{"compound": "Ga3AlP2Sb2", "space_group": "P3m1", "system": "-2% uniaxial strain along [11-20]", "method": "HSE06", "V/N [Å^3/atom]": 24.3}
{"compound": "NaK2H2F", "space_group": "No. 8", "system": "(001) in-plane biaxial strain of -1.2%", "method": "PET-MAD-S 1.6 (machine-learned potential)", "V/N [Å^3/atom]": 18.0}
{"compound": "MnNaSe2", "space_group": "No. 119", "method": "SCAN+rVV10", "V/N [Å^3/atom]": 23.1}
{"compound": "HfVZn", "space_group": "P4/nmm", "method": "r²SCAN", "V/N [Å^3/atom]": 16.6}
{"compound": "SnAuCu", "space_group": "No. 131", "method": "PBEsol", "V/N [Å^3/atom]": 18.7}
{"compound": "Al7P2As2Sb3", "space_group": "No. 160", "method": "r²SCAN", "V/N [Å^3/atom]": 24.9}
{"compound": "GaPd5Zr", "space_group": "No. 123", "method": "r2SCAN+SOC", "V/N [Å^3/atom]": 16.1}
{"compound": "SrLaNS", "space_group": "R3m", "method": "r2SCANh", "V/N [Å^3/atom]": 22.5}
{"compound": "Pt2RuNb", "space_group": "No. 123", "method": "SCAN", "V/N [Å^3/atom]": 14.8}
{"compound": "Co3MnB2", "space_group": "No. 42", "method": "r²SCAN", "V/N [Å^3/atom]": 8.9}
{"compound": "SnInMg2Sr", "space_group": "No. 42", "method": "PET-OMAD-S (machine-learned potential)", "V/N [Å^3/atom]": 27.2}
{"compound": "Ga2B5As2Sb5", "space_group": "No. 160", "method": "r²SCAN", "V/N [Å^3/atom]": 19.5}
{"compound": "MoV2O8", "space_group": "No. 35", "method": "CHGNet 0.3.0 (machine-learned potential)", "V/N [Å^3/atom]": 13.7, "expt.": "volume 13.18 Å³/atom (diffraction)"}
{"compound": "ordered Sn0.25Si0.75", "space_group": "No. 164", "method": "PBEsol", "V/N [Å^3/atom]": 23.3}
{"compound": "In3MgBa2", "space_group": "No. 8", "system": "(001) in-plane biaxial strain of +1.5%", "method": "HSE06", "V/N [Å^3/atom]": 33.9}
{"compound": "Lu2ZrP3", "space_group": "I4/mmm", "method": "HSE06", "V/N [Å^3/atom]": 20.0}
{"compound": "Rb2InAsI6", "space_group": "R3", "system": "at 1 GPa", "method": "r²SCAN", "V/N [Å^3/atom]": 41.0}
{"compound": "Bi4Se3O4", "space_group": "No. 38", "method": "LDA", "V/N [Å^3/atom]": 19.4}
{"compound": "TiRbKF4Cl2", "space_group": "No. 8", "method": "HSE06", "V/N [Å^3/atom]": 21.5}
{"compound": "RuNaO3", "space_group": "No. 11", "method": "r²SCAN", "V/N [Å^3/atom]": 11.8}
{"compound": "KAs4O6Br", "space_group": "No. 191", "method": "PBEsol", "V/N [Å^3/atom]": 18.0, "expt.": "volume 17.91 Å³/atom (diffraction)"}
{"compound": "ordered Mg0.5Cd0.5Te", "space_group": "No. 115", "system": "(001) in-plane biaxial strain of +2.4%", "method": "PBEsol", "V/N [Å^3/atom]": 34.3}
{"compound": "AlNi2Si2", "space_group": "No. 164", "method": "r2SCAN+rVV10", "V/N [Å^3/atom]": 12.4}
{"compound": "sodium hexafluorobismuthate", "space_group": "No. 149", "method": "PET-MAD-S 1.6 (machine-learned potential)", "V/N [Å^3/atom]": 15.5, "expt.": "NaBiF6 (R-3): volume 16.36 Å³/atom (diffraction)"}
{"compound": "HfRb2I6", "space_group": "No. 148", "method": "rVV10", "V/N [Å^3/atom]": 41.9}
{"compound": "vacancy-ordered double perovskite rubidium hexachlorotitanate", "space_group": "No. 225", "method": "MS-B86bl", "V/N [Å^3/atom]": 32.7, "expt.": "volume 27.13 Å³/atom (diffraction)"}
{"compound": "Ni8PtPdCo2", "space_group": "No. 12", "method": "r2SCAN+rVV10", "V/N [Å^3/atom]": 11.3}
{"compound": "HfHgCl6", "space_group": "No. 148", "method": "r2SCAN+D3(BJ)-ATM", "V/N [Å^3/atom]": 25.1}
{"compound": "NbMoSi4", "space_group": "C2/m", "system": "at 3 GPa", "method": "PBEsol", "V/N [Å^3/atom]": 13.7}
{"compound": "Rb2NaBaF6", "space_group": "Fm-3m", "method": "PET-MAD-S 1.6 (machine-learned potential)", "V/N [Å^3/atom]": 20.3}
{"compound": "Al3BP3As", "space_group": "No. 25", "system": "(001) in-plane biaxial strain of +1%", "method": "PBEsol", "V/N [Å^3/atom]": 18.7}
{"compound": "ScLa3S6", "space_group": "No. 156", "method": "PET-OMAD-S+D3(BJ) (machine-learned potential)", "V/N [Å^3/atom]": 23.1}